DFT results

With vdW-DF-C09, we obtain for Ti3NbN4 (Pm-3m) a density of states within about 0.2 eV of the Fermi level of 0.422 states/eV per atom, a shear modulus (Hill average) of 200.7 GPa, a Young's modulus (Hill average) of 494.7 GPa, an elastic constant C11 of 712.4 GPa, an elastic constant C12 of 106.1 GPa and an elastic constant C44 of 151.4 GPa.
With MACE-MPA-0 (machine-learned potential), we obtain for TiTaSe4 (Cmmm) a volume of 23.7 Å³ per atom.
Calculations on monoclinic NbW₃S₃Se₅ (Pm) (biaxially strained by +1.2% in the (001) plane) with r2SCAN+rVV10 yield a density of states within about 0.4 eV of the Fermi level of 0.225 states/eV per atom.
Calculations on L12 PdAu3 (Pm-3m) with PET-OMat-S (machine-learned potential) yield a formation energy of -0.10 eV per atom. When PdAu3 (alloy, Fm-3m) is measured, the formation enthalpy is -32 kJ/mol, or -0.082 eV/atom (298 K, direct reaction calorimetry).
With SCAN, we obtain for AgIn (P3m1) (+1.6% uniaxial strain along [0001], other dimensions held) (remark: doubtful) a density of states within about 0.2 eV of the Fermi level of 0.311 states/eV per atom.
With DFT-PBE, we obtain for monoclinic SnGeSiN₄ (Pm) a lattice constant a of 8.203 Å, a lattice constant b of 3.146 Å, a lattice constant c of 8.267 Å, a density of 4.909 g/cm³, a mean distance to the nearest neighbour of 1.826 Å and a β of the conventional cell of 119.2 °.
With DFT-PBE, we obtain for cubic TiTaRuCu (F4̄3m) a formation energy of -0.19 eV per atom.
Calculations on rhombohedral Li₂NbBiO₆ (R3) (ordered R3 structure with 23% unlike-atom pairs) with MACE-MPA-0+D3(BJ) (machine-learned potential) yield a formation energy of -1.94 eV per atom.
With HSE06@PBE, we obtain for rhombohedral ordered Si₀.₅Sn₀.₅ (R3̄m) a computed smallest direct gap of 0.823 eV.
With PBE0, we obtain for KNaNiF4 (I4mm) a computed band gap of 7.13 eV.
With DFT-PBEsol, we obtain for tetragonal ordered Hf₀.₅Zr₀.₅N (P4/nmm) (biaxially strained by -1.2% in the (110) plane) a computed band gap of 0.00 eV.
With rev-vdW-DF2, we obtain for hexagonal Tl₂SbBr (P6̄m2) a formation energy of -0.29 eV per atom.
With DFT-PBE, we obtain for tetragonal In₂BP₂Sb (I4mm) a formation energy of 0.47 eV per atom.
With PBEsol+D3, we obtain for RbLaSn2O6 (P4/mmm) (remark: doubtful: it includes the strain energy of another functional's geometry) a formation energy of -2.27 eV per atom.
With DFT-r2SCAN, we obtain for orthorhombic Cd₂HgS₃ (Imm2) (biaxially strained by -2.25% in the (001) plane) an energy relative to the unstrained cell of 3.718 meV/atom and a mean in-plane stress, positive in tension of -1.053 GPa.
Calculations on D03 Fe₃Si with SCAN yield a density of states within about 0.2 eV of the Fermi level of 0.719 states/eV per atom, a mean Fermi velocity of 4.017 10⁵ m/s, a spin polarisation near the Fermi level of -35.83 % and a largest spin moment on one atom of 2.550 μB. As measured, it has an ordered moment of 2.3 μB (DO3, for Fe, B site, neutron diffraction).
Calculations on rhombohedral ordered Hg₀.₅Zn₀.₅Te (R3m) (biaxially strained by +1.2% in the (112̄0) plane) with MACE-MPA-0 (machine-learned potential) yield a volume of 33.8 Å³ per atom.
Calculations on monoclinic Ru₂IrNiSi₈ (P2/m) (biaxially strained by +0.5% in the (001) plane) with DFT-r2SCAN yield a volume of 14.5 Å³ per atom.
Calculations on Hf2ZrTiO8 (R3m) with r2SCAN+D3(BJ) yield a hole mass (harmonic mean over directions) of 0.745 m_e.
With MACE-MPA-0 (machine-learned potential), we obtain for rhombohedral RuCo₃Si₄ (R3) (biaxially strained by +1% in the (0001) plane) an energy relative to the unstrained cell of 2.804 meV/atom and a mean in-plane stress, positive in tension of 3.878 GPa.
With PBE+U, we obtain for cubic TiMn₄Fe₃O₁₂ (Im3̄) a volume of 10.3 Å³ per atom.
With Stillinger-Weber (force field), we obtain for monoclinic Cd₃Zn₃STe₅ (Cm) a lowest optical phonon at the zone centre (negative if imaginary) of 48.91 cm⁻¹.
With PET-OMat-S+D3(BJ) (machine-learned potential), we obtain for trigonal Sn₄GeS₅Se₅ (P3m1) a formation energy of -0.39 eV per atom.
With PBE+D3(BJ), we obtain for rhombohedral InSbI₆ (R3) a hole mass (harmonic mean over directions) of 1.173 m_e.
Calculations on Cd2SSe (I212121) (-1% biaxial strain in the (001) plane) with DFT-r2SCAN yield an electron effective mass of 0.12 electron masses.
With DFT-PBE, we obtain for cubic CuAl (Pm3̄m) a volume of 13.4 Å³ per atom. In the lab, CuAl (C2/m) shows a volume of 14.03 Å³/atom (diffraction).
Calculations on Ge3Si5 (Amm2) (-1% biaxial strain in the (100) plane) with SevenNet-0 (machine-learned potential) (remark: without LO-TO splitting) yield a highest zone-center phonon of 386 cm⁻¹.
Calculations on monoclinic Ge₆SSe₂Te₃ (C2) (biaxially strained by +1% in the (001) plane) with HSE06@PBE (remark: doubtful: the step to a band edge, which was taken from another method's bands, may not hold here) yield a computed band gap of 0.57 eV.
With DFT (LDA), we obtain for cubic ordered Sn₀.₇₅Si₀.₂₅C (P4̄3m) (+1.6% (001) biaxial strain, out-of-plane dimension fixed) (remark: without LO-TO splitting) a highest zone-center phonon of 674 cm⁻¹.
Calculations on tetragonal CdCoO₃ (P4/mmm) (at 6 GPa) with DFT-PBEsol yield a lattice constant a of 3.590 Å, a lattice constant c of 3.845 Å, a density of 7.349 g/cm³, a mean distance to the nearest neighbour of 1.969 Å, a shortest distance from Co to its first shell of neighbours of 1.795 Å and a longest distance from Co to its first shell of neighbours of 1.923 Å.
With SevenNet-0+D3(BJ) (machine-learned potential), we obtain for tetragonal LaZnNO (P4/nmm) (remark: doubtful: the cell is unstable against strain in DFT) an elastic constant C44 of 0.70 GPa and a Poisson's ratio (Hill average) of 0.404.
With DFT-PBEsol, we obtain for monoclinic Hg₂P₃Cl (C2/c) a computed smallest direct gap of 1.595 eV.